Task: estimate the GFN1-xTB (tight binding) result for BN in Fmm2, No. 42.
Answer: volume per atom 9.3 Å³/atom
As measured, BN (F-43m) has a volume of 5.91 Å³/atom (diffraction).

Q: What does Vashishta (force field) give for wurtzite InP?
A: The volume per atom is 25.8 Å³/atom.
As measured, InP (F-43m) has a volume of 25.03 Å³/atom (diffraction).

Task: estimate the GGA-PBE result for LiNaO6Sn4 in P-3m1, No. 164 (lattice fixed to that of NaLiNi4O6).
Answer: average nearest-neighbour interatomic distance 2.007 Å and ⟨d⟩ from the Sn site to its 6 NNs 2.203 Å

Q: What does optB88-vdW give for Ge2Si2V3W in Pm, No. 6?
A: The volume per atom is 14.6 Å³/atom.

Q: What does GGA-PBEsol give for TaW2Mo in P2/m (+2.25% biaxial strain in the (001) plane)?
A: The density of states within about 0.2 eV of the Fermi energy is 0.410 states/eV per atom, the Fermi velocity averaged over the Fermi surface is 7.239 10⁵ m/s, the strain energy per atom is 22.56 meV/atom and the average in-plane stress (σxx + σyy)/2 (tensile > 0) is 9.745 GPa.

Q: What does SevenNet-0 (machine-learned potential) give for GeHf2O8Si in I-4, No. 82?
A: The lowest ω_opt(Γ) (< 0 if imaginary) is 119.3 cm-1.

Task: estimate the AM05 result for ScAl2N3 in P63mc (on the lattice of GaAl2N3).
Answer: harmonic mean of the directional hole effective masses 1.628 m_0

Task: estimate the WC result for ordered In0.5Al0.5N in I-42d, No. 122 ((001)-plane biaxial strain: +3.6%).
Answer: calculated min. direct gap 1.170 eV
As measured, In0.5Al0.5N (alloy, wurtzite, P63mc) has an optical gap of 2.56 eV (film, sputtered on sapphire, degenerate n-type 10^20-10^21 cm-3, Burstein-Moss shifted).